Computed values

AM05 predicts that In substituting for Ga (site 2 of 2) in Ga3Al2As5 (Cm) (1 in 9) has a calculated widest DOS gap near the Fermi level EF of 0.924 eV and a calculated gap between the highest occupied and lowest unoccupied levels of 0.924 eV. Experiment gives Al0.40Ga0.60As (alloy, F-43m) a band gap of 1.92 eV (film, 296 K, band-edge photoluminescence peak energy, composition by AES).
HSE06 hybrid DFT gives the point defect Sb_Ta in trirutile MgTa2O6 (site fraction 1/8) a calculated widest DOS gap near the Fermi level EF of 4.575 eV and a calculated gap between the highest occupied and lowest unoccupied levels of 4.575 eV. In experiments on undoped MgTa2O6 (P42/mnm), the band gap is 4.28 eV (absorption edge in optical transmission).
r2SCAN meta-GGA predicts that the point defect Ga_Cd (site 5 of 6) in Cd2SSe (#25) (site fraction 1/16) has a calculated widest DOS gap near the Fermi level EF of 0.981 eV and a calculated gap between the highest occupied and lowest unoccupied levels of 0.000 eV.
r2SCAN meta-GGA gives Fr2NaInBr6 (#225) a calculated widest DOS gap near the Fermi level EF of 2.439 eV and a calculated gap between the highest occupied and lowest unoccupied levels of 2.439 eV.
DFT-LDA gives the point defect C_Ge (next to 2 Ge and 2 Si) in SiGe (#115) (site fraction 1/32) a calculated widest DOS gap near the Fermi level EF of 0.329 eV and a calculated gap between the highest occupied and lowest unoccupied levels of 0.329 eV. In the lab, Si0.5Ge0.5 (alloy, amorphous) shows an optical gap of 1.43 eV (film, hydrogenated a-Si,Ge:H, about 50 at.% Ge, magnetron sputtered, Tauc plot).
r2SCAN meta-GGA predicts that the neutral point defect V_Mg (site 2 of 3) in Mg3Cd3Zn2O8 (#38) (32-atom host supercell) (remark: doubtful) has a calculated widest DOS gap near the Fermi level EF of 1.107 eV.
r²SCAN+SOC gives the point defect S_P (site 4 of 4) in Al6P4AsSb (#6) (site fraction 1/16) a calculated widest DOS gap near the Fermi level EF of 0.806 eV and a calculated gap between the highest occupied and lowest unoccupied levels of 0.000 eV.
GGA-PBEsol predicts that an ultrathin sheet of ZnBi2F12 has a calculated widest DOS gap near the Fermi level EF of 4.322 eV and a calculated gap between the highest occupied and lowest unoccupied levels of 2.460 eV.